Sr3CaBr8 (I4/mmm)
functional: r2SCAN meta-GGA
theoretical lowest direct band-gap energy E<sub>dir</sub>: 4.701 eV

titanium gallium boride TiGaB (P-6m2, No. 187)
functional: DFT (PBEsol)
remark: doubtful: the cell and its end members may not have kept one structure
ΔE<sub>mix</sub> vs. P6/mmm TiB<sub>2</sub> and P6/mmm TiGa<sub>2</sub>: 396.1 meV per atom

cadmium mercury telluride CdHg<sub>2</sub>Te<sub>3</sub> (Cmc2<sub>1</sub>, No. 36)
functional: optB86b-vdW+U
atomic volume: 35.6 Å^3/atom

Ti-Mo-Pt compound Ti<sub>3</sub>Mo<sub>2</sub>Pt (P4/mmm, No. 123), under an applied pressure of 2 GPa
functional: r2SCAN meta-GGA
a-axis lattice constant: 3.165 angstrom
lattice parameter c: 9.281 angstrom
density: 9.479 g/cc
average distance from each atom to its closest neighbor: 2.707 angstrom
smallest first-neighbour distance of titanium: 2.693 angstrom
longest Ti–neighbour distance in the first coordination sphere: 3.165 angstrom

HfPt<sub>4</sub>Se<sub>9</sub>Te (P3m1, No. 156), (0001) in-plane biaxial strain of +1.6%
functional: r2SCAN+rVV10+SOC
DOS within ~0.4 eV of E<sub>F</sub>: 0.250 states/eV per atom
elastic strain energy: 5.771 meV per atom
mean in-plane normal stress in the tension-positive convention: 2.542 GPa

Rb<sub>2</sub>WOCl<sub>5</sub> (I4mm, No. 107), -0.75% [001] uniaxial strain
functional: HSE06 hybrid DFT
theoretical band gap E<sub>g</sub>: 0.00 eV

copper gallium germanide Cu<sub>6</sub>GaGe (P-6m2, No. 187)
functional: SevenNet-0 (machine-learned potential)
atomic volume: 12.7 Å^3/atom

PtNiCuAl3 (P4mm)
functional: vdW-DF2
lowest ω<sub>opt</sub>(Γ) (< 0 if imaginary): 63.52 cm-1

SiC (P4<sub>2</sub>/mnm, No. 136)
functional: DFT (PBEsol)
remark: without LO-TO splitting
ω<sub>max</sub>(Γ): 903 cm-1
experimental value: SiC (3C (zinc blende), F-43m): highest zone-centre phonon 797.5 cm⁻¹ (292 K, FTIR reflectance)

Hf-Ru-Al compound HfRuAl<sub>2</sub> (F-43m, No. 216)
functional: vdW-DF-cx
formation energy: -0.48 eV/atom

copper tin antimonide Cu<sub>2</sub>SnSb (R3m, No. 160)
functional: r2SCAN meta-GGA
atomic volume: 19.9 Å^3/atom

silver rubidium gallium fluoride AgRb<sub>2</sub>GaF<sub>6</sub> (P-3m1, No. 164)
functional: DFT (PBEsol)
atomic volume: 18.8 Å^3/atom

ordered CdS<sub>0.4</sub>Te<sub>0.6</sub> (Imm2, No. 44)
functional: r2SCAN meta-GGA
a-axis lattice constant: 4.443 angstrom
b lattice parameter: 22.35 angstrom
lattice parameter c: 6.223 angstrom
density: 5.423 g/cc
average distance from each atom to its closest neighbor: 2.663 angstrom

Rh-Al compound Rh<sub>3</sub>Al (I4/mmm, No. 139), with the lattice vectors of Ag<sub>3</sub>Al
functional: DFT (PBEsol)
basal-plane ρλ: 15.70 10⁻¹⁶ Ω m²
ρ<sub>0</sub> × λ (∥ c): 19.21 10⁻¹⁶ Ω m²

TiIrRhIn (I-4m2), -0.5% biaxial strain in the (001) plane
functional: HSE06 hybrid DFT
remark: without LO-TO splitting
ω<sub>max</sub>(Γ): 252 cm-1

Zn4Hg2Se4TeS (Cm)
functional: PET-MAD-S 1.6 (machine-learned potential)
lowest ω<sub>opt</sub>(Γ) (< 0 if imaginary): 21.84 cm-1